Simulation summary

HSE03 predicts that ordered ZnS0.25Se0.25Te0.5 (space group Cm) has a computed band gap of 1.22 eV.

PET-MAD-S 1.6 (machine-learned potential) predicts that the TiAl2(010) surface (space group Cmmm) (12.1 Å film) has a surface energy γ of 1.70 J/m^2.

DFT (r2SCAN) predicts that the Ta2O5(010) surface (space group Cmmm) (19.7 Å film) has an E_vac − E_VBM of 5.90 eV.

MACE-MPA-0 (machine-learned potential) gives ordered Mg0.5Zn0.5O (space group Pm) an enthalpy of formation of -2.14 eV per atom.

DFT-PBEsol gives the FeAsS(001) surface (space group P21/c) (5.3 Å film) (remark: doubtful) a surface energy γ of 1.22 J/m^2.

DFT-PBEsol predicts that a neutral S vacancy in CdHgSSe (space group Pmm2) (32-atom cell) has an average outward relaxation of the first-neighbor shell around the defect of -0.138 angstrom and a largest displacement of a host atom of 0.785 angstrom.

In experiments on Al0.25Ga0.75N (alloy), the optical gap is 4.2 eV (film, nanostructure, 10 K, approximate absorption edge, waveguide layer in GaN quantum dot heterostructure, photoluminescence excitation). PBEsol0 predicts that a neutral gallium-site vacancy (site 2 of 3) in ordered Al0.25Ga0.75N (space group P3m1) (32-atom cell) (remark: doubtful: the moment doesn't fit the electron count, so bands are partly filled on this k-mesh) has a computed largest energy gap near the Fermi level of 1.940 eV, a computed gap between the highest occupied and lowest unoccupied levels of 0.000 eV, a net μ_spin per cell of 1.5 μB and a maximum site-projected spin moment of 0.588 μB.

PW91 predicts that the (10-10) surface of Ag2In3 (space group P-3m1) (12.4 Å film) has an electron work function of 3.86 eV.

revTPSS predicts that a free-standing 2D crystal of ordered GeS0.25Te0.5Se0.25 (remark: doubtful: it includes the strain energy of another functional's geometry) has an enthalpy of formation of -0.11 eV per atom.

AM05 predicts that CsKSe (space group F-43m) (remark: doubtful: it includes the strain energy of another functional's geometry) has an enthalpy of formation of -1.02 eV per atom.

DFT-PBEsol gives the HfGeO4(100) surface (space group Cmmm) (9.7 Å film) an E_vac − E_VBM of 7.74 eV.

DFT (LDA) gives a free-standing 2D crystal of Ta2PdSe6 (space group C2/m) (2 layers) a density of states within about 0.2 eV of the Fermi energy of 0.144 states/eV per atom.

DFT-PBE gives the (110) surface of TiMoRe2 (space group Fm-3m) (6.6 Å film) a density of states within about 0.2 eV of the Fermi energy of 1.145 states/eV per atom.

DFT (LDA) predicts that BiSbTe3 (space group P21/m) has a computed band gap of 0.00 eV.

rev-vdW-DF2 gives HfPtS2Se2 (space group Pm) an electron band mass of 0.52 m₀.

DFT-PBEsol gives a neutral phosphorus-site vacancy (site 3 of 7) in ordered Ga0.5Al0.5P0.875As0.125 (space group P3m1) (48-atom cell) an average outward relaxation of the first-neighbor shell around the defect of -0.224 angstrom and a largest displacement of a host atom of 0.359 angstrom.

PBE+D3(BJ) predicts that Ta substituting for Nb in NbWSe3Te (space group P3m1) (1 in 4) has a unit-cell parameter a of 3.392 angstrom, a lattice constant c of 13.01 angstrom, an average of the 6 shortest interatomic distances from the doping site of 2.666 angstrom and a volume change per atom of 0.140 %.

DFT-PBEsol gives the orthorhombic WP(100) surface (11.4 Å film) a surface energy γ of 2.51 J/m^2.

DFT (r2SCAN) predicts that the La3Pb7(010) surface (space group Cmmm) (13.0 Å film) (remark: doubtful) has a density of states within about 0.2 eV of the Fermi energy of 0.484 states/eV per atom.

DFT-PBEsol gives ordered SnPbPBr0.5Cl0.5 (space group P2/m) a D_calc of 6.447 g cm⁻³, a mean NN distance of 2.889 angstrom, a unit-cell parameter a of 7.145 angstrom, a b-axis length of 4.156 angstrom, a lattice constant c of 7.609 angstrom and a conventional-cell β of 109.1 deg.

DFT (r2SCAN) predicts that the V2RuCoSi2(100) surface (space group Pmn21) (5.5 Å film) (remark: doubtful: it includes the strain energy of another functional's geometry) has a surface energy γ of 2.80 J/m^2.

In experiments on ZnTe (F-43m), the surface energy is 0.56 J/m² ((110) face, fracture energy, fracture experiments). PET-OMat-S (machine-learned potential) predicts that the wurtzite ZnTe(10-10) surface (3.7 Å film) has a surface energy γ of 0.18 J/m^2.

optB88-vdW gives Si3CGe2 (space group P3m1) a density of states within about 0.4 eV of the Fermi energy of 0.124 states/eV per atom.

DFT (LDA) gives a sheet of 1T-HfSe2 (space group P-3m1) (1 layer) an E_vac − E_VBM of 5.70 eV.

PET-OMat-S (machine-learned potential) gives the PtNiAl2(100) surface (space group Pmn21) (6.2 Å film) a surface energy γ of 1.56 J/m^2.

HSE06@PBE predicts that the Li2LuCl5(100) surface (space group I4/m) (8.1 Å film) has an E_vac − E_CBM of 3.29 eV.

r2SCAN+rVV10 predicts that TaW3Se4Te4 (space group P3m1) has a unit-cell parameter a of 3.456 angstrom and a lattice constant c of 27.26 angstrom.

DFT-PBE gives substitutional cadmium on the gallium site (next to 1 As and 3 P) in InGa2PAs2 (space group P3m1) (1 in 8) a computed gap between the highest occupied and lowest unoccupied levels of 0.000 eV.

In experiments on SiO2 (P41212), the volume is 14.36 Å³/atom (301 K, diffraction). BKS (force field) predicts that alpha-cristobalite SiO2 has an atomic volume of 13.2 Å³ per atom.

In experiments on undoped Ga2O3 (α, corundum, R-3c), the band gap is 5.1 eV. PBE0@PBE predicts that the neutral oxygen self-interstitial in alpha-Ga2O3 (space group R-3c) (40-atom cell) has a computed largest energy gap near the Fermi level of 4.632 eV and a computed gap between the highest occupied and lowest unoccupied levels of 4.632 eV.

DFT-PBEsol gives the NbWMoSi6(100) surface (space group Fmm2) (4.6 Å film) a mean NN distance of 2.516 angstrom, a film thickness measured between the outermost atomic centers of 2.677 angstrom and a smallest interatomic separation of 2.475 angstrom.

DFT-PBEsol gives the (100) surface of Pb5Se3Te2 (space group C2/m) (12.7 Å film) a surface energy γ of 0.39 J/m^2.